MACE-MPA-0 (machine-learned potential) gives ordered Sr0.5Ca0.5O (space group R-3m) a G_VRH of 61.93 GPa, a Young's modulus (Voigt–Reuss–Hill average) of 151.9 GPa, an elastic modulus C11 of 173.0 GPa, an elastic modulus C12 of 53.00 GPa, an elastic modulus C13 of 49.70 GPa and an elastic modulus C33 of 181.4 GPa. SevenNet-0+D3(BJ) (machine-learned potential) predicts that Li3SrAlTe4 (space group P-43m) has a G_VRH of 10.25 GPa, a Young's modulus (Voigt–Reuss–Hill average) of 27.22 GPa, an elastic modulus C11 of 44.22 GPa, an elastic modulus C12 of 17.59 GPa, an elastic modulus C44 of 8.59 GPa and a Poisson's ratio from the Hill-averaged bulk and shear moduli of 0.329. PET-OMAD-S+D3(BJ) (machine-learned potential) gives ordered Ga0.5Al0.5Sb (space group R3m) a G_VRH of 27.88 GPa, a Young's modulus (Voigt–Reuss–Hill average) of 71.49 GPa, an elastic modulus C11 of 97.68 GPa, an elastic modulus C12 of 36.13 GPa, an elastic modulus C13 of 29.90 GPa and an elastic modulus C33 of 104.7 GPa. DFT-PBEsol gives wurtzite gallium(III) nitride a G_VRH of 108.2 GPa, a Young's modulus (Voigt–Reuss–Hill average) of 272.6 GPa, an elastic modulus C11 of 346.2 GPa, an elastic modulus C12 of 127.4 GPa and an elastic modulus C13 of 91.80 GPa. In experiments on it, the shear modulus is 120 GPa (isotropic average), the Young's modulus is 287 GPa (wurtzite), the C11 is 390 GPa (wurtzite), the C12 is 145 GPa (single crystal, 300 K) and the C13 is 110 GPa (wurtzite, 298 K). MACE-MPA-0 (machine-learned potential) gives TaVCN (space group Pmm2) a G_VRH of 95.79 GPa, a Young's modulus (Voigt–Reuss–Hill average) of 260.6 GPa, a Poisson's ratio from the Hill-averaged bulk and shear moduli of 0.360, a polycrystalline longitudinal sound velocity of 6.441 km/s, a polycrystalline transverse sound velocity of 3.011 km/s and a Debye temperature derived from elastic moduli of 466.4 K. PET-OMAD-S (machine-learned potential) predicts that ordered CdS0.125Se0.5Te0.375 (space group P3m1) has a G_VRH of 14.11 GPa, a Young's modulus (Voigt–Reuss–Hill average) of 38.45 GPa, an elastic modulus C11 of 65.66 GPa, an elastic modulus C12 of 39.37 GPa, an elastic modulus C13 of 32.97 GPa and an elastic modulus C33 of 78.30 GPa. MACE-MPA-0 (machine-learned potential) gives BAl2AsSb2 (space group Cm) a G_VRH of 27.83 GPa, a Young's modulus (Voigt–Reuss–Hill average) of 73.54 GPa, a Poisson's ratio from the Hill-averaged bulk and shear moduli of 0.321, a Vickers hardness H_V from an empirical formula of 4.202 GPa, a polycrystalline longitudinal sound velocity of 4.837 km/s and a polycrystalline transverse sound velocity of 2.482 km/s. rigid-ion Morse (force field) predicts that MgZnSnO4 (space group Imma) has a G_VRH of 49.48 GPa and a Young's modulus (Voigt–Reuss–Hill average) of 134.0 GPa. PET-OMat-S+D3(BJ) (machine-learned potential) gives ordered In0.5Ga0.5P (space group P3m1) a G_VRH of 37.08 GPa, a Young's modulus (Voigt–Reuss–Hill average) of 94.67 GPa, an elastic modulus C11 of 119.7 GPa, an elastic modulus C12 of 50.13 GPa, an elastic modulus C13 of 35.09 GPa and an elastic modulus C33 of 157.0 GPa. PET-OMat-S (machine-learned potential) predicts that ThCu4Al8 (space group I4/mmm) has a G_VRH of 53.06 GPa, a Young's modulus (Voigt–Reuss–Hill average) of 135.4 GPa, an elastic modulus C11 of 180.9 GPa, an elastic modulus C12 of 57.16 GPa, an elastic modulus C13 of 67.69 GPa and an elastic modulus C33 of 159.7 GPa. PBE+D3(BJ) gives CdI2-type hafnium(IV) selenide a G_VRH of 27.19 GPa, a Young's modulus (Voigt–Reuss–Hill average) of 65.46 GPa, an elastic modulus C11 of 120.3 GPa, an elastic modulus C12 of 23.59 GPa and an elastic modulus C13 of 8.96 GPa. PET-MAD-S 1.6 (machine-learned potential) predicts that tantalum mononitride (TaN) (space group P63/mmc) has a G_VRH of 185.3 GPa, a Young's modulus (Voigt–Reuss–Hill average) of 458.4 GPa, an elastic modulus C11 of 529.0 GPa, an elastic modulus C12 of 220.0 GPa, an elastic modulus C13 of 124.0 GPa and an elastic modulus C33 of 616.1 GPa. In the lab, TaN (hexagonal) shows a Young's modulus of 590 GPa.